Simulation summary

compound  symmetry  case  theory  remark  result  experiment
VS2  -  2D slab, +3% biaxial strain in its plane  DFT-HSE06  -  maximum local spin moment 1.103 Bohr magnetons  -
ordered Sn0.5Ge0.5O2  P-421m, no. 113  -  AM05  -  orientationally averaged effective hole mass (harmonic average) 1.493 m₀  -
Ba3HfSn2O9  P4/mmm  -1% uniaxial strain along [110]  DFT-PBEsol  -  orientationally averaged effective hole mass (harmonic average) 1.762 m₀; E_strain 1.178 meV atom⁻¹; applied uniaxial stress (σ > 0 for tension) -2.467 GPa  -
BaInBO3F2  P-62c, no. 190  -  DFT-PBEsol  doubtful  orientationally averaged effective hole mass (harmonic average) 2.769 m₀  -
Rb3NiGe2O7  C2/c  -  PBE+U  -  ΔE_f -1.88 eV per atom  -
Sr2AlMnO5F  Pmmm, no. 47  -  DFT-PBEsol  not the ground state  bulk modulus 170 GPa  -
AgInIr4O8  F-43m  -  DFT-PBE  -  mass density 10.16 g/cm^3; mean nearest-neighbor separation 2.103 angstrom; a-axis length 9.011 angstrom; Ag-site bond length averaged over the 4 nearest neighbours 2.297 angstrom  -
AgAu3S2  C2/m, no. 12  -  DFT-PBE  -  mass density 9.095 g/cm^3; mean nearest-neighbor separation 2.399 angstrom; a-axis length 16.93 angstrom; b lattice parameter 4.513 angstrom; length of lattice vector c 7.846 angstrom; interaxial angle β in the conventional cell 111.6 deg  -
W3O8  Cmmm, no. 65  +0.75% biaxial strain in the (001) plane  CHGNet 0.3.0 (machine-learned potential)  -  E_strain 2.373 meV atom⁻¹; half-trace of the in-plane stress tensor (compression negative) 4.014 GPa  -
Pt3Al4  C2/m, no. 12  -  DFT-PBEsol  -  ΔE_f -0.74 eV per atom  -
ordered PbSe0.25Te0.75  R-3m, no. 166  +2.4% biaxial strain in the (0001) plane  DFT (LDA)  -  E_strain 7.342 meV atom⁻¹; half-trace of the in-plane stress tensor (compression negative) 1.549 GPa  -
Nb2SeC  Imm2  -  DFT-HSE06  -  computed E_g 0.00 eV  -
SnCSi  P3m1, no. 156  -  DFT-PBEsol  -  ΔE_f 0.50 eV per atom  -
ordered Hf0.5Zr0.5N  P4/mmm, no. 123  at 6 GPa  SevenNet-0 (machine-learned potential)  without LO-TO splitting  ω_max(Γ) 386 cm⁻¹  -
Na2AgBi3S6  C2/m  +1% biaxial strain in the (001) plane, other dimensions held  DFT-PBE  -  mean nearest-neighbor separation 2.845 angstrom; shortest Na–neighbor distance in the first coordination shell 2.932 angstrom; distance from Na to its farthest first-shell neighbor 2.988 angstrom  -
tetragonal ZrO2  -  at 1.5 GPa  DFT-PBEsol  -  computed lowest direct band-gap energy E_dir 4.101 eV  ZrO2 (tetragonal, P42/nmc): smallest direct gap 5.87 eV (film, nanostructure, 5 nm layers in Al2O3 nanolaminate, Al2O3 absorption subtracted, optical transmission and reflection)
ordered Sc0.5In0.5N  R-3m, no. 166  -  DFT (LDA)  -  cell volume per atom 11.6 A^3/atom  -
Ni2OTe  P21/m  -  PBE+U  -  density of states within about 0.2 eV of the Fermi energy 0.273 states/eV per atom; spin polarization near the Fermi level 70.15 %; maximum local spin moment 1.635 Bohr magnetons  -
Fe6PbCSn3  P63/mmc, no. 194  -  DFT-PBE  -  maximum local spin moment 1.940 Bohr magnetons  -
cubic BaZrO3  Pm-3m  -0.8% uniaxial strain along [110]  SevenNet-0 (machine-learned potential)  -  cell volume per atom 15.3 A^3/atom  unstrained BaZrO3 (Pm-3m): volume 14.73 Å³/atom (diffraction)
ordered Mg0.5Cd0.5CoO2  Pm, no. 6  -  DFT-PBEsol  not the ground state  density of states within about 0.2 eV of the Fermi energy 0.424 states/eV per atom; spin polarization near the Fermi level -94.25 %; maximum local spin moment 2.509 Bohr magnetons  -
ordered GeS0.25Se0.5Te0.25  Pm, no. 6  +2.25% biaxial strain in the (001) plane  GW (G0W0 from PBE)  -  computed lowest direct band-gap energy E_dir 1.182 eV  -
CoPt2Ni3Si6  P4mm, no. 99  -  DFT-PBEsol  -  C33 419.6 GPa; C44 119.0 GPa; Poisson's ratio (Hill) 0.338  -
Sn5MgO6  P4mm, no. 99  -  r2SCAN+D3(BJ)  -  mass density 5.713 g/cm^3; mean nearest-neighbor separation 2.154 angstrom; a-axis length 3.820 angstrom; length of lattice vector c 14.22 angstrom; Mg-site bond length averaged over the 4 nearest neighbours 1.962 angstrom  -
Bi2STe2  -  sheet  PBE+D3  -  computed E_g 1.14 eV  -
ordered Ga0.5Al0.5As0.5Sb0.5  R3m, no. 160  -  SevenNet-l3i5 (machine-learned potential)  without LO-TO splitting  ω_max(Γ) 293 cm⁻¹  -
SrCaSn2O6  Fm-3m  -  DFT-r2SCAN  -  electron effective mass m* 0.24 m₀  -
NaBiTi2O6  C2/m, no. 12  -  DFT-PBE  without LO-TO splitting  ω_max(Γ) 829 cm⁻¹  -
ordered Ge0.25Si0.75O2  Immm, no. 71  -  RPBE+D3  -  computed E_g 3.54 eV  -
InGa2P3  Cm  +2.25% uniaxial strain along [100]  DFT-PBEsol  -  cell volume per atom 22.0 A^3/atom  -
AgCuO  Cmme, no. 67  +3.6% uniaxial strain along [001], other dimensions held  DFT-PBE  -  computed lowest direct band-gap energy E_dir 0.278 eV  -
ordered Sc0.25In0.25Al0.5N  P3m1, no. 156  at 1.5 GPa  DFT-PBEsol  -  computed E_g 1.58 eV  -